First-principles data

Ta3FePt [Cmme] | DFT-PBEsol | volume: 15.9 Å³/atom
VSiCSn [Pmm2] | DFT-PBEsol | volume: 17.5 Å³/atom
Ca2ZrTiN4 [P4mm] | DFT-HSE06 | volume: 14.6 Å³/atom
chalcopyrite magnesium silicon arsenide, biaxial ε_∥ = -3%, (100) plane | DFT-r2SCAN | volume: 22.6 Å³/atom
ZnSnGePAs [P1] | DFT-PBEsol | volume: 21.5 Å³/atom
Hf6InGaN [P3m1] | PET-OMat-S (machine-learned potential) | volume: 18.9 Å³/atom
Bi2LaGaO6 [R3] | DFT-r2SCAN | volume: 14.8 Å³/atom
PdAuIn [I4mm], [001] axis strained uniaxially by -2.25% | r²SCAN-L | volume: 18.1 Å³/atom
Hg4BeSe2Te3 [R3m] | DFT-r2SCAN | volume: 30.7 Å³/atom
Kr [Fm-3m], at 8 GPa | SevenNet-l3i5+D3(BJ) (machine-learned potential) | volume: 33.2 Å³/atom
Nb4ReMo [Cmmm], at 6 GPa | DFT-r2SCAN | volume: 16.5 Å³/atom
Pt7Ni5 [Pmm2], biaxial ε_∥ = -1%, (010) plane | DFT-PBEsol | volume: 13.2 Å³/atom
CH4N2O [P21212] | r²SCAN+D3(BJ) | volume: 8.1 Å³/atom
SrScAlSe4 [P4/nbm] | MACE-MPA-0 (machine-learned potential) | volume: 29.6 Å³/atom
Mn3Al3SiGe2 [Aem2] | DFT-r2SCAN | volume: 12.5 Å³/atom
Mn3Cu5 [P2/m] | DFT-r2SCAN | volume: 12.7 Å³/atom
Sc3Ga2Al3P8 [Cmm2] | DFT-PBEsol | volume: 22.2 Å³/atom
Si6CSn4Ge [P1] | DFT-r2SCAN | volume: 22.5 Å³/atom
KTlInTiCl6 [R3], biaxial ε_∥ = +2%, (11-20) plane | DFT-PBEsol | volume: 29.1 Å³/atom
chalcopyrite CuBSe2 [I-42d], at 12 GPa | DFT-r2SCAN | volume: 15.3 Å³/atom
BaAg2O2 [I41/amd] | MACE-MPA-0 (machine-learned potential) | volume: 19.7 Å³/atom
TaSe2 [R3m], at 6 GPa | HSE06+D3(BJ) | volume: 18.9 Å³/atom; vs expt.: TaSe2 (P63/mmc) at ambient pressure: volume = 21.67 Å³/atom (diffraction)
MoRh [Pmma] | SOGGA | volume: 14.1 Å³/atom
zinc silicate [I-42d], external pressure of 2.5 GPa | DFT-HSE06 | volume: 11.3 Å³/atom; vs expt.: Zn2SiO4 (R-3) at ambient pressure: volume = 12.46 Å³/atom (diffraction)
Ba2Ir2Al7In [P2/m] | DFT-HSE06 | volume: 22.0 Å³/atom
Na2HfF6 [P-31m] | DFT-PBEsol (remark: doubtful) | volume: 13.8 Å³/atom
D019 Fe3Ga | DFT-PBEsol | volume: 11.6 Å³/atom; vs expt.: Fe3Ga (Pm-3m): volume = 12.67 Å³/atom (diffraction)
HfZr2S6 [P-3m1] | DFT-r2SCAN | volume: 19.5 Å³/atom
TiNb2AlC2 [P63/mmc] | PET-OMAD-S (machine-learned potential) | volume: 12.9 Å³/atom
TiNiGe [P-62m], external pressure of 20 GPa | N12 | volume: 12.2 Å³/atom
Rb2PdSSe [C2/m], C2/m-type order, 50% pairs of dissimilar atoms | DFT-r2SCAN | volume: 28.0 Å³/atom
C8H12S4 [P-1], external pressure of 1.5 GPa | HSE06+D3 | volume: 10.1 Å³/atom